DFT results

According to PBE, monoclinic Sn2Na6S7 [C2/c, #15] (-1.5% biaxial strain in the (100) plane) has a volume per atom of 25.5 Å^3/atom. Experiment gives unstrained Sn2Na6S7 (C2/c) a volume of 24.72 Å³/atom (diffraction).

At the SevenNet-l3i5 (machine-learned potential) level, orthorhombic TiSnSrBaO6 [Pmm2, #25] shows a volume per atom of 13.6 Å^3/atom.

At the PBEsol level, Cs3Rb2Br2I3 [I4/mmm] shows a volume per atom of 49.5 Å^3/atom.

At the r2SCAN level, anti-K2NiF4-type Sr4Sb2O shows a volume per atom of 30.8 Å^3/atom.

According to r2SCAN, hexagonal close-packed Ir has a volume per atom of 14.3 Å^3/atom. In the lab, Ir (Fm-3m) shows a volume of 14.15 Å³/atom (diffraction).

According to PBEsol, cubic NbKO3 has a volume per atom of 12.7 Å^3/atom. When NbKO3 (P4mm) is measured, the volume is 12.98 Å³/atom (diffraction).

At the r²SCAN+D4 level, orthorhombic BaLi2Si4 [Ima2, #46] shows a volume per atom of 23.2 Å^3/atom.

At the PBEsol level, tetragonal Zr2CaBaO6 [P4/mmm, #123] shows a volume per atom of 14.2 Å^3/atom.

According to PBEsol, orthorhombic RhRu2 [Cmcm, #63] (-1.6% uniaxial strain along [100]) has a volume per atom of 13.3 Å^3/atom.

At the PBE level, alpha-FeBiO3 (+1% uniaxial strain along [11-20]) (remark: not the ground state) shows a volume per atom of 12.5 Å^3/atom. Measurements on unstrained FeBiO3 (R3c) find a volume of 12.36 Å³/atom (296 K, diffraction).

At the PBEsol+D3(BJ) level, cubic CuAu3 [Pm-3m, #221] shows a volume per atom of 15.4 Å^3/atom. When CuAu3 (Pm-3m) is measured, the volume is 15.58 Å³/atom (diffraction).

At the PBEsol level, monoclinic Cd4MgO5 [Cm, #8] (at 5 GPa) shows a volume per atom of 14.5 Å^3/atom.

According to PET-MAD-S 1.6+D3(BJ) (machine-learned potential), ilmenite-type TaLiO3 has a volume per atom of 10.9 Å^3/atom. Measurements on TaLiO3 (R3c) find a volume of 10.57 Å³/atom (293 K, diffraction).

According to PET-OMat-S (machine-learned potential), trigonal Re2CaBaH18 [P-3m1, #164] (+1.2% uniaxial strain along [0001]) has a volume per atom of 9.5 Å^3/atom.

According to LDA, niningerite (MgS) (+1% biaxial strain in the (001) plane) has a volume per atom of 17.2 Å^3/atom. Experiment gives unstrained MgS (Fm-3m) a volume of 17.61 Å³/atom (diffraction).

At the PET-OMat-S (machine-learned potential) level, monoclinic Al2Ga4P3As3 [Cm, #8] (+1% uniaxial strain along [010]) shows a volume per atom of 22.4 Å^3/atom.

According to PET-MAD-S 1.6+D3(BJ) (machine-learned potential), beta-HgCu2I4 [I-42m, #121] (+2.4% uniaxial strain along [110]) has a volume per atom of 32.3 Å^3/atom. In experiments on unstrained HgCu2I4 (I-42m), the volume is 32.45 Å³/atom (diffraction).

According to PBEsol, hexagonal InLi2Si [P63/mmc, #194] (at 2 GPa) has a volume per atom of 18.6 Å^3/atom.

At the PBE level, hexagonal Co12Ho2P7 [P-6, #174] shows a volume per atom of 11.9 Å^3/atom.

According to PBE, tetragonal Ni3Co4Fe7 [P4/mmm, #123] (-1% uniaxial strain along [001]) has a volume per atom of 11.5 Å^3/atom.

At the PBE+D3(BJ) level, rhombohedral ScAlCl6 [R3, #146] shows a volume per atom of 23.9 Å^3/atom.

At the rigid-ion Morse (force field) level, orthorhombic Sn3SiO8 [Cmmm, #65] shows a volume per atom of 11.0 Å^3/atom.

According to PBE, trigonal CoRu5 [P-3m1, #164] has a volume per atom of 13.3 Å^3/atom.

According to PBEsol, tetragonal SnPbK2F6 [P4/mmm, #123] has a volume per atom of 20.8 Å^3/atom.